When FeCrNb4B4 (space group P4/m) is calculated with PBEsol+SOC, the computed band gap is 0.0 eV. When CaRb2Se2O8 (space group R-3m) (under biaxial strain of -2.25% in the (0001) plane) is calculated with DSH, the computed band gap is 8.6 eV. When CdMnSSe (space group Pmm2) (on the lattice of CdZnSSe) is calculated with HSE06, the largest spin moment on one atom is 4.477 μB. When TiZr2S3Se3 (space group R3) is calculated with HSE06+D3, the computed smallest direct gap is 1.526 eV. When Cr2BaO5 (space group Pmmn) (uniaxial strain ε = +3% along [001]) is calculated with r2SCAN, the net moment is 0.0 μB per atom. When PbZrO3 (lead(II) zirconate) (space group Amm2) (uniaxial strain ε = -1.5% along [001]) is calculated with HSE06, the computed smallest direct gap is 3.961 eV, the hole mass (harmonic mean over directions) is 0.560 m_e, the energy relative to the unstrained cell is 1.523 meV/atom and the uniaxial stress, positive in tension is -2.249 GPa. When GeSiCSn (space group I212121) is calculated with PBEsol, the mean electron mass is 0.31 electron masses. We ran r2SCAN on Cd3PbS2Te2 (space group R3m) and found that its energy of formation is -0.6 eV per atom. We ran r2SCAN on Au3K2FrSb2 (space group R-3m) (at the lattice parameters of FrK2Ag3Sb2) and found that its mean distance to the nearest neighbour is 3.100 Å and its mean distance from the Au site to its 2 nearest neighbours is 2.683 Å. We ran PBEsol on PtTi2SiGe (space group Cmmm) and found that its volume is 15 Å³ per atom. We ran HSE06 on V5Te4 (space group I4/m) (remark: doubtful) and found that its computed band gap is 0.0 eV. When Heusler Fe2MnSi (under biaxial strain of +1.5% in the (001) plane) is calculated with LDA, the density of states within about 0.2 eV of the Fermi level is 0.910 states/eV per atom, the mean Fermi velocity is 1.429 10⁵ m/s, the spin polarisation near the Fermi level is 93.97 %, the largest spin moment on one atom is 2.292 μB, the energy relative to the unstrained cell is 1.312 meV/atom and the mean in-plane stress, positive in tension is 2.698 GPa. We ran PBEsol on Al2Ru (space group I4/mmm) (under biaxial strain of +1.5% in the (100) plane, other dimensions fixed) and found that its computed band gap is 0.0 eV. As measured, unstrained Al2Ru (Fddd) has a band gap of 0.3 eV (polycrystal, 95% dense, Arrhenius fit of resistivity above 500 K). When CuHf (space group Pm-3m) is calculated with PBEsol, the energy of formation is -0.1 eV per atom. When SOCl2 (sulfurous oxychloride) (space group P21/m) is calculated with v2-sregTM (remark: doubtful), the mean electron mass is 2.38 electron masses. We ran PBEsol on CdPt2Sc (space group P4/mmm) (P = 20 GPa) and found that its density of states within about 0.2 eV of the Fermi level is 0.250 states/eV per atom and its mean Fermi velocity is 8.174 10⁵ m/s.